Q: What does r2SCAN+rVV10 give for intermetallic Ta5Co in Cmmm, No. 65?
A: The mean atomic volume is 16.7 Å^3/atom.

Q: What does HSE06+D3 give for Si2SeS3 in P-3m1, No. 164?
A: The mean atomic volume is 19.2 Å^3/atom.

Q: What does hybrid DFT (HSE06) give for intermetallic TaRhNi2 in I4/mmm, No. 139?
A: The mean atomic volume is 12.8 Å^3/atom.

Task: estimate the mBEEF result for intermetallic Pt2FePd5 in I4/mmm, No. 139.
Answer: mean atomic volume 14.4 Å^3/atom

Q: What does DFT (r2SCAN) give for magnesium cadmium arsenide (MgCd2As2) in P-3m1, No. 164?
A: The mean atomic volume is 22.3 Å^3/atom.

Q: What does r2SCAN+D3(BJ)+SOC give for In2Ga2AlAs5 in R3m?
A: The mean atomic volume is 24.7 Å^3/atom.

Q: What does MS-B86bl give for Ti2HfBi in P4/mmm?
A: The mean atomic volume is 20.0 Å^3/atom.

Task: estimate the rev-vdW-DF2+U result for zinc lead phosphide (ZnPbP2) in I-42d, No. 122.
Answer: mean atomic volume 24.2 Å^3/atom

Task: estimate the DFT (PBEsol) result for Cu2ZnGeTe2Se2 in P1.
Answer: mean atomic volume 23.9 Å^3/atom

Experimentally, unstrained BN (F-43m) has a volume of 5.91 Å³/atom (diffraction).
Q: What does DFT (r2SCAN) give for BN in F-43m (-2.4% uniaxial strain along [001])?
A: The mean atomic volume is 5.8 Å^3/atom.

Experimentally, RuS2 (Pa-3) at ambient pressure has a volume of 14.72 Å³/atom (diffraction).
Task: estimate the DFT (PBEsol) result for pyrite-type ruthenium disulphide (external pressure of 9 GPa).
Answer: mean atomic volume 13.9 Å^3/atom

Q: What does DFT (r2SCAN) give for Cs2GeF2Cl4 in I4/mmm, No. 139 ((001) plane strained biaxially by +3%)?
A: The mean atomic volume is 29.5 Å^3/atom.

As measured, AuAl2 (Fm-3m) has a volume of 18.00 Å³/atom (diffraction).
Q: What does optB86b-vdW give for purple plague (AuAl2) in Fm-3m, No. 225?
A: The mean atomic volume is 18.3 Å^3/atom.

Task: estimate the vdW-DF2 result for RuIrGe2 in Pmc21.
Answer: mean atomic volume 17.0 Å^3/atom

Task: estimate the MACE-MPA-0 (machine-learned potential) result for Hg6S3Se2Te in P3m1, No. 156.
Answer: mean atomic volume 30.1 Å^3/atom

Q: What does hybrid DFT (HSE06) give for Zr2S in P-3m1?
A: The mean atomic volume is 20.0 Å^3/atom.

Task: estimate the DFT (PBEsol) result for intermetallic Ta2V in I4/mmm, No. 139.
Answer: mean atomic volume 16.1 Å^3/atom

Q: What does MS2 give for magnesium cadmium sulfide (MgCd3S4) in P-43m, No. 215 ((001) plane strained biaxially by -1.6%)?
A: The mean atomic volume is 24.4 Å^3/atom.

Task: estimate the hybrid DFT (HSE06) result for CaAlF6 in Fm-3m.
Answer: mean atomic volume 16.6 Å^3/atom

Task: estimate the DFT-LDA result for Ca2MgS3 in P-3m1.
Answer: mean atomic volume 19.9 Å^3/atom

Q: What does SevenNet-l3i5 (machine-learned potential) give for hafnium zirconium carbide (Hf2Zr2C) in P-3m1, No. 164?
A: The mean atomic volume is 19.5 Å^3/atom.

Q: What does HISS give for thallium gallium aluminum arsenide (TlGa2Al3As6) in P3m1, No. 156?
A: The mean atomic volume is 23.6 Å^3/atom.

Q: What does hybrid DFT (HSE06) give for Ga4NAs2Sb in I-42m, No. 121?
A: The mean atomic volume is 20.5 Å^3/atom.

Q: What does DFT (r2SCAN) give for intermetallic CaLiBi in I4/mmm, No. 139?
A: The mean atomic volume is 27.9 Å^3/atom.